Calculated properties

With r²SCAN, we obtain for SnGe3Si10 (R3m) (-1% biaxial strain in the (0001) plane) an out-of-plane strain normal to (0001) of 0.429 %.

With r2SCAN+rVV10, we obtain for YScGaN3 (Imm2) (on the lattice of YScInN3) a calculated E_g (direct) of 1.797 eV.

With r2SCAN+D3(BJ), we obtain for monoclinic C14H10N4S4 (C2/m) (uniaxially strained by -3.6% along [001], zero transverse strain) a density of states N(E) averaged over approximately E_F ± 0.4 eV of 0.168 states/eV per atom, a strain-induced change in total energy of 3.479 meV/atom and a uniaxial stress σ (positive in tension) of -3.315 GPa.

Calculations on monoclinic C22F14 (C2/m) (under 4 GPa pressure) with HSE06+D3 (remark: without LO-TO splitting) yield a top zone-centre optical mode of 2380 cm^-1.

Calculations on Rb2NaMnH6 (P-3m1) with PBEsol+SOC yield a maximum atom-resolved spin moment of 2.067 μ_B and a largest magnitude of the atomic orbital moment μ_L of 0.031 μ_B.

With MACE-MPA-0 (machine-learned potential), we obtain for cubic Mn3FeNi12 (Im-3m) (remark: without LO-TO splitting) a top zone-centre optical mode of 269 cm^-1.

With GGA-PBEsol, we obtain for FeCo3Ag (Cmcm) (on the lattice of FePd3Ag) a density of states N(E) averaged over approximately E_F ± 0.2 eV of 0.863 states/eV per atom, a spin polarization near E_F of -55.68 % and a maximum atom-resolved spin moment of 2.953 μ_B.

Calculations on orthorhombic IrGa2O6 (Pnnm) (ε_[100] = -1%, uniaxial) with r²SCAN yield a volume per atom of 10.7 Å^3/atom.

Calculations on C4H12Br4FeAs (F-43m) with revPBE0 yield a maximum atom-resolved spin moment of 3.959 μ_B.

Calculations on tetragonal LaFeIrGa2 (I-4m2) with MACE-MPA-0 (machine-learned potential) (remark: doubtful: it relaxed to a cell whose proportions differ from the given one's by over 8%) yield a bulk modulus K of 85 GPa.

Calculations on monoclinic W3Ta7 (C2/m) with r²SCAN yield a mean W-site bond distance (CN = 8) of 2.819 Å.

Calculations on tetragonal zircon BiVO4 with HSE yield a volume per atom of 14.3 Å^3/atom. Experiment gives it a volume of 14.63 Å³/atom (diffraction).